Na2Pd(SeO4)2 (P-1): theory against experiment

### Volume
| source | value | notes |
|---|---|---|
| the RPA on the volume (on PBEsol's orbitals) | 14.87 Å³/atom | calculated |
| DFT-PBE | 16.01 Å³/atom | calculated |
| DFT-r2SCAN | 14.9 Å³/atom | calculated |
| experiment | 14.77 Å³/atom | 193 K, diffraction |